Computed values

We ran r2SCAN+rVV10 on CoNi2In (I-4m2) (remark: doubtful: it includes the strain energy of another functional's geometry) and found that its E_f is 0.08 eV/atom. We ran MGGAC on trigonal C6CrGe3Ta2 (P3m1) and found that its net magnetization is 0.22 μB/atom. We ran TM on Ta6CuP2 (P-62m) and found that its electronic density of states near the Fermi level (within about 0.2 eV) is 0.712 states/eV per atom. When trigonal indium zirconium bromide In2ZrBr6 (P-31m) (at 3 GPa) is calculated with r2SCAN+rVV10, the cell length a is 7.447 Å, the c is 5.720 Å, the crystal density is 4.838 g/cm3, the ⟨d_NN⟩ is 2.723 Å and the avg. 1NN shell distance (Br site) is 2.627 Å. We ran rev-vdW-DF2 on trigonal SSe7V2W2 (P3m1) and found that its electronic density of states near the Fermi level (within about 0.4 eV) is 0.349 states/eV per atom, its degree of spin polarisation around E_F is -16.13 % and its maximum atom-resolved spin moment is 0.822 Bohr magnetons. When hexagonal MoS2Se2Ta (P-6m2) (-1.6% biaxial strain in the (0001) plane) is calculated with r2SCAN+D3(BJ), the atomic volume is 19.4 A^3/atom. We ran DFT (r2SCAN) on monoclinic Cu4STe5Zr2 (Cm) (+3% biaxial strain in the (001) plane) and found that its atomic volume is 25.4 A^3/atom. When triclinic C17H22B10 (P-1) (at 1 GPa) is calculated with r2SCAN+D3(BJ)-ATM (remark: doubtful: the cell isn't fully relaxed), the calculated band gap E_g is 2.00 eV. We ran hybrid DFT (HSE06) on rhombohedral rubidium ruthenium fluoride RbRuF6 (R-3m) and found that its calculated band gap E_g is 3.71 eV. We ran DFT (LDA) on tetragonal YCrPd6 intermetallic (P4/mmm) (remark: not the ground state) and found that its E_f is -0.41 eV/atom. We ran r2SCAN+D3(BJ)-ATM on rhombohedral magnesium vanadium oxide MgVO3 (R-3) (spins alternating (10-10) planes) and found that its atomic volume is 9.9 A^3/atom. In the lab, MgVO3 (Cmmm) shows a volume of 13.88 Å³/atom (diffraction). When orthorhombic WMoRuNi intermetallic (Pmm2) (-0.8% uniaxial strain along [010]) is calculated with rSCAN, the electronic density of states near the Fermi level (within about 0.2 eV) is 0.925 states/eV per atom and the average v_F is 3.512 10⁵ m/s. When Al4BiAs2 (P1) is calculated with PET-OMat-S (machine-learned potential), the polycrystalline shear modulus in the Voigt-Reuss-Hill approximation is 19.60 GPa, the modulus of elasticity (Hill average) is 51.82 GPa, the Poisson's ratio (Voigt–Reuss–Hill average) is 0.322, the polycrystalline longitudinal sound velocity is 3.978 km/s, the isotropic aggregate V_S is 2.037 km/s and the Θ_D (elastic) is 237.4 K. When epsilon-Bi2O3 (Pccn) is calculated with hybrid DFT (HSE06), the calculated minimum direct energy gap is 3.282 eV. As measured, Bi2O3 (β, tetragonal, P-421c) has a band gap of 2.58 eV. When cubic CO2 (Fm-3m) is calculated with DFT (LDA), the E_f is 1.99 eV/atom. We ran TM on GeSi5C5Sn (Pmm2) and found that its reflectance at 589 nm is 21.33 %, its refractive index at 589 nm is 2.637, its extinction coefficient at 589 nm is 0.424, its refractive index at 193 nm is 2.442 and its extinction coefficient at 193 nm is 2.476. When monoclinic Al4S2Se3Te (Pm) is calculated with mTASK, the CBM effective mass is 0.36 m_e. We ran DFT-PBEsol on MgPbSSe (P-6m2) (-0.8% biaxial strain in the (0001) plane) and found that its atomic volume is 22.7 A^3/atom. We ran DFT-PBEsol on LaYBi2 (P4/mmm) and found that its min. optical phonon freq. at Γ (imag. as negative) is 45.89 cm⁻¹. When rhombohedral barium titanium ruthenium oxide Ba4TiRu3O12 (R-3m) (at 5 GPa) is calculated with DFT (r2SCAN), the volume change is -3.301 %. We ran PET-OMat-S (machine-learned potential) on Mg7P3 (P63mc) and found that its min. optical phonon freq. at Γ (imag. as negative) is 71.06 cm⁻¹. We ran DFT (r2SCAN) on rhombohedral TaNb6Co6 intermetallic (R-3m) (+0.75% biaxial strain in the (10-10) plane) and found that its c is 26.02 Å, its crystal density is 9.807 g/cm3, its ⟨d_NN⟩ is 2.536 Å, its shortest Ta nearest-neighbour distance is 2.511 Å, its longest Ta bond length in the first coordination shell is 2.515 Å and its strain perpendicular to the (10-10) plane is -0.533 %. We ran DFT (r2SCAN) on orthorhombic potassium silver chloride K2AgCl (Cmcm) and found that its longest Cl bond length in the first coordination shell is 3.239 Å. When orthorhombic BeCd3S3Te (Amm2) (on the lattice of BeHg3TeS3) is calculated with hybrid DFT (HSE06), the photon energy at which the absorption coefficient reaches 10 μm⁻¹ is 3.649 eV, the reflectance at 589 nm is 18.61 %, the refractive index at 589 nm is 2.517, the extinction coefficient at 589 nm is 0.028, the refractive index at 193 nm is 2.635 and the extinction coefficient at 193 nm is 1.529. We ran HSEsol on α-MnO4S (-2.4% biaxial strain in the (001) plane) and found that its net magnetization is 0.83 μB/atom. When Cd2SnGeS6 (R3) (on the lattice of Zn2SnGeS6) is calculated with HSE12s, the calculated band gap E_g is 1.53 eV. We ran DFT-PBEsol on hexagonal BaRh3Sn2 intermetallic (P6/mmm) (-3% biaxial strain in the (11-20) plane, other dimensions held) and found that its calculated band gap E_g is 0.00 eV. We ran PET-OMat-S (machine-learned potential) on triclinic AsIn3Te4Zn (P1) (P1 order with 44% unlike pairs) and found that its atomic volume is 34.0 A^3/atom. We ran hybrid DFT (HSE06) on LiMgFeO3 (Imm2) (+1.5% uniaxial strain along [001]) and found that its calculated band gap E_g is 3.45 eV. We ran PET-OMAD-S (machine-learned potential) on monoclinic ordered TlBr0.8I0.2 (C2/m) (-1.5% biaxial strain in the (001) plane) and found that its atomic volume is 35.8 A^3/atom. We ran PET-OMAD-S (machine-learned potential) on triclinic sodium indium arsenide NaInAs (P-1) and found that its atomic volume is 24.7 A^3/atom. When Ba2Y2O5 (P4/mmm) is calculated with DSH, the calculated band gap E_g is 4.74 eV.